Computed values

Within DFT-r2SCAN, orthorhombic In2Eu3P4 (space group Pnnm, No. 58) is found to have a μ_spin(Eu) of 6.79 μB. In experiments on AlHfNi2 (Fm-3m), a = 6.081 Å (Cu2MnAl type). L21 AlHfNi2 was studied in MS2, where its cell parameter a equals 6.016 angstrom. NiPS3 (space group C2/m) was studied in PBE+U, where its volume equals 22.6 A^3/atom. In the lab, RbBr (Fm-3m) shows a band gap of 7.2 eV (rock salt, mostly low-temperature values). Within PBEsol-1/2, rock-salt RbBr (space group Fm-3m) (on the r2SCAN+rVV10 structure) is found to have a theoretical bandgap of 6.66 eV. When IrV3 (Pm-3n) is measured, the volume is 13.70 Å³/atom (diffraction). Within vdW-DF-cx, A15 IrV3 is found to have a volume of 13.3 A^3/atom. In the lab, CrCs2O4 (Pnma) shows a = 8.363, b = 6.226, c = 11.135 Å (diffraction, on the paper's own axes). Within BEEF-vdW, orthorhombic CrCs2O4 (space group Pnma, No. 62) is found to have a cell parameter a of 8.686 angstrom, a unit-cell parameter b of 6.504 angstrom and a c-axis lattice parameter of 11.582 angstrom. orthorhombic SnAg2BaS4 (space group I222, No. 23) was studied in DFT-PBEsol, where its formation energy equals -0.78 eV atom⁻¹. Within vdW-DF2, monoclinic KSi2P3 (space group C2/c, No. 15) is found to have a formation energy of -0.40 eV atom⁻¹.